Calculated properties

ilmenite-type MnSnO3 (R-3)
functional: PET-OMat-S (machine-learned potential)
average volume per atom: 12.6 Å³/atom
measured: volume 12.02 Å³/atom (diffraction)

In$_{5}$AlP$_{5}$As (P3m1, No. 156), +1.6% uniaxial strain along [1-100]
functional: PET-OMAD-S (machine-learned potential)
average volume per atom: 25.1 Å³/atom

InGaAsSb (Pmm2, No. 25), +1.5% biaxial strain in the (001) plane, other dimensions held
functional: PET-OMAD-S (machine-learned potential)
remark: without LO-TO splitting
ω$_{max}$(Γ): 210 cm^-1

HgCd$_{4}$Te$_{5}$ (I$\bar{4}$, No. 82), on the lattice of HgZn4Te5
functional: DFT-PBEsol
conduction-band effective mass: 0.06 mₑ

HfSn3O8 (P-4m2)
functional: vdW-DF-cx
average volume per atom: 11.6 Å³/atom

Sr$_{2}$HfPbO$_{6}$ (P4/mmm, No. 123), at 6 GPa
functional: PET-OMat-S (machine-learned potential)
single-crystal elastic constant C44: 64.37 GPa

HfZrSi$_{2}$Se$_{8}$ (I$\bar{4}$m2, No. 119)
functional: DFT-PBEsol
conduction-band effective mass: 0.21 mₑ

KLiNb$_{2}$Se$_{4}$ (P$\bar{3}$m1, No. 164), +1% uniaxial strain along [11-20]
functional: DFT-PBEsol
average strain perpendicular to the loading direction: -0.233 %

InAu$_{2}$Sb$_{2}$ (I4/mmm, No. 139)
functional: r2SCAN+SOC
remark: doubtful: it includes the strain energy of another functional's geometry
formation energy: 0.11 eV atom⁻¹

AuInSTe (R3m, No. 160)
functional: DFT-PBE
DOS within ~0.2 eV of E$_{F}$: 0.080 states/eV per atom

Ta$_{3}$Nb$_{4}$N$_{7}$ (I4/mmm, No. 139), -3% biaxial strain in the (001) plane
functional: optB88-vdW
DOS within ~0.4 eV of E$_{F}$: 0.443 states/eV per atom

Si$_{6}$CGe$_{5}$ (P3m1, No. 156), -0.8% biaxial strain in the (0001) plane
functional: GFN1-xTB (tight binding)
average volume per atom: 20.7 Å³/atom

AlN (P$\bar{6}$m2, No. 187)
functional: rev-vdW-DF2
bulk elastic modulus: 103 GPa
measured: AlN (P63mc): bulk modulus 201 GPa

Mg$_{3}$Sc (P6$_{3}$/mmc, No. 194)
functional: LAK
remark: doubtful
DOS within ~0.2 eV of E$_{F}$: 0.635 states/eV per atom

LaLuAl$_{2}$O$_{6}$ (I$\bar{4}$2m, No. 121)
functional: DFT-PBEsol
conduction-band effective mass: 0.71 mₑ

TiPBr (P3m1, No. 156)
functional: PBE+D3(BJ)
remark: doubtful
mean clamped-ion dielectric constant: 15.69
isotropically averaged refractive index n(λ → ∞): 3.961

Y$_{2}$ScInN$_{4}$ (R3m, No. 160)
functional: SevenNet-0+D3(BJ) (machine-learned potential)
remark: without LO-TO splitting
ω$_{max}$(Γ): 547 cm^-1

Pb$_{2}$ZrRuO$_{6}$ (R3m, No. 160), at 8 GPa
functional: DFT-r2SCAN
DOS within ~0.2 eV of E$_{F}$: 0.274 states/eV per atom
DOS spin polarization near E$_{F}$: -100 %
highest spin moment of any atom: 1.094 μ_B
H − H(Fm$\bar{3}$m): -0.99 meV/atom

SnSiO$_{4}$ (Cc, No. 9)
functional: SevenNet-0 (machine-learned potential)
average volume per atom: 22.0 Å³/atom

CaCdSn (P$\bar{6}$2m, No. 189)
functional: revPBE
remark: doubtful: it includes the strain energy of another functional's geometry
formation energy: -0.42 eV atom⁻¹

Ca$_{3}$Co$_{3}$Sb$_{4}$ (I$\bar{4}$2d, No. 122)
functional: DFT-PBE
formation energy: -0.38 eV atom⁻¹

Ti$_{4}$Cr$_{2}$CN (P$\bar{3}$m1, No. 164)
functional: DFT-PBEsol
magnetization M: 0.50 μB/atom

In$_{4}$AlP$_{5}$ (Imm2, No. 44)
functional: DFT-PBE
formation energy: -0.31 eV atom⁻¹

In$_{2}$AsSb (P3m1, No. 156)
functional: DFT-PBEsol
average volume per atom: 31.7 Å³/atom

AgAu$_{2}$Sn (Pmm2, No. 25), +1.2% uniaxial strain along [010]
functional: DFT-r2SCAN
DOS within ~0.2 eV of E$_{F}$: 0.278 states/eV per atom

Pb$_{3}$ZrTi$_{2}$O$_{9}$ (Pm, No. 6)
functional: DFT (LDA)
theoretical bandgap energy: 1.95 eV

cubic GeSe
functional: CHGNet 0.3.0 (machine-learned potential)
average volume per atom: 22.7 Å³/atom
measured: GeSe (Pnma): volume 22.57 Å³/atom (diffraction)

ZnHfF6 (Fm-3m), -3.6% biaxial strain in the (110) plane, other dimensions held
functional: PET-OMat-S (machine-learned potential)
strain energy: 28.23 meV/atom
avg. in-plane stress (+ = tension): -8.246 GPa

YLuSi2O7 (C2)
functional: DFT-PBEsol
average volume per atom: 12.6 Å³/atom

CdMnTe$_{2}$ (I$\bar{4}$2d, No. 122)
functional: DFT-PBE
remark: not the ground state
highest spin moment of any atom: 4.169 μ_B
relative energy E$_{rel}$ (reference: Pmn21 structure): -9.00 meV/atom

CsGeI$_{3}$ (Pnma, No. 62)
functional: DFT-PBEsol
average volume per atom: 39.6 Å³/atom
measured: CsGeI3 (R3m): volume 42.79 Å³/atom (293 K, diffraction)

AuAg$_{2}$Cu$_{2}$In$_{7}$ (P2, No. 3), -2% biaxial strain in the (001) plane
functional: DFT (LDA)
theoretical bandgap energy: 0.00 eV